{"formula": "Mg3LiRbO4", "sg": "No. 8", "xc": "SevenNet-0+D3(BJ) (machine-learned potential)", "remark": "without LO-TO splitting", "highest optical phonon frequency at Γ [cm⁻¹]": 605}
{"formula": "GaLiS2", "sg": "No. 115", "xc": "PET-MAD-S 1.6+D3(BJ) (machine-learned potential)", "lowest q = 0 optical phonon frequency ν_opt (minus sign if imaginary) [cm⁻¹]": 121.0, "κl,avg (300 K) [W/m·K]": 30.20, "lattice thermal conductivity κ⊥ (normal to c) at room temperature [W/m·K]": 37.59, "lattice thermal conductivity κL along c at room temperature [W/m·K]": 15.42, "mean κ_lat of the monoisotopic crystal at room temperature [W/m·K]": 31.42, "observed": "GaLiS2 (Pna21): thermal conductivity 9.11 W/(m K) (along b, at 296.7 K, by the laser flash method, on a single crystal), thermal conductivity 9.108 W/(m K) (along b, 296.7 K, laser flash), thermal conductivity 10.06 W/(m K) (along c, 296.6 K, laser flash)"}
{"formula": "MgCaK2F6", "sg": "No. 225", "xc": "HSE", "computed bandgap [eV]": 8.98}
{"formula": "AlCuSe2", "sg": "No. 156", "xc": "HSE", "computed minimum vertical band gap [eV]": 0.156, "observed": "AlCuSe2 (chalcopyrite, I-42d): band gap 2.71 eV"}
{"formula": "AuSr2O2I", "sg": "No. 166", "xc": "MACE-MPA-0 (machine-learned potential)", "elastic stiffness coefficient c44 [GPa]": 11.12, "Hill-averaged Poisson ratio": 0.336, "polycrystalline longitudinal sound velocity [km/s]": 3.223, "transverse sound velocity vt of the polycrystalline aggregate [km/s]": 1.603, "Debye temperature derived from elastic moduli [K]": 181.7}
{"formula": "NbGaF6", "sg": "No. 225", "xc": "r²SCAN", "hole effective mass mh* harmonically averaged over directions [m_e]": 0.981}
{"formula": "Au3Mo", "sg": "No. 166", "case": "on the lattice of MoPd3", "xc": "GGA-PBEsol", "lowest q = 0 optical phonon frequency ν_opt (minus sign if imaginary) [cm⁻¹]": 62.52}
{"formula": "Hg2Cd4Se2TeS3", "sg": "No. 5", "xc": "HSE", "computed bandgap [eV]": 1.08}
{"formula": "AlSeCl7", "sg": "P1", "case": "at 6 GPa", "xc": "r2SCAN+D3(BJ)", "atomic volume [Å³/atom]": 21.4, "observed": "AlSeCl7 (P1) at ambient pressure: volume 28.02 Å³/atom (diffraction)"}
{"formula": "wolframite-type InVO4", "sg": "P2/c", "case": "+1.5% biaxial strain in the (100) plane, other dimensions held", "xc": "GGA-PBEsol", "remark": "without LO-TO splitting", "highest optical phonon frequency at Γ [cm⁻¹]": 783, "observed": "unstrained InVO4 (Cmcm): highest zone-centre phonon 918 cm⁻¹ (Raman)"}
{"formula": "NbTaCN", "sg": "No. 187", "xc": "r²SCAN", "density of states N(E) averaged over approximately EF ± 0.2 eV [states/eV per atom]": 0.490}
{"formula": "PtAu4", "sg": "I4/m", "case": "+1.5% biaxial strain in the (100) plane, other dimensions held", "xc": "PET-OMAD-S (machine-learned potential)", "remark": "without LO-TO splitting", "highest optical phonon frequency at Γ [cm⁻¹]": 132}